DFT results

1. thortveitite-type Sc2Si2O7: r2SCAN+rVV10 volume per atom 11.4 Å³/atom [measured: volume 11.47 Å³/atom (diffraction)]
2. Ni2Mg3Tb2 (Cmmm): r2SCAN meta-GGA volumetric mass density 5.62 g cm⁻³, formation energy ΔE_cp relative to the most competing phases -3 meV atom⁻¹, density of states at the Fermi level 0.63 per eV per atom
3. SiP2O7 (P6_3/m): r2SCAN+rVV10 volumetric mass density 2.93 g cm⁻³, formation energy ΔE_cp relative to the most competing phases 12 meV atom⁻¹, cohesive energy E_c 5.73 eV per atom [measured: SiP2O7 (AIII, monoclinic, P21/c): density 3.046 g/cm³ (single crystal, X-ray density, X-ray diffraction)]
4. ScMo2O6 (P21): Boltzmann equation in the hybrid HSE06 (remark: without scattering by spins) κ_L anisotropy (max/min) at room temperature from the HSE06 phonon BTE 1.23, lowest directional lattice thermal conductivity at room temperature from the Boltzmann transport equation with HSE06 8.69 W m⁻¹ K⁻¹, directionally averaged HSE06 κ_L at room temperature 9.6 W m⁻¹ K⁻¹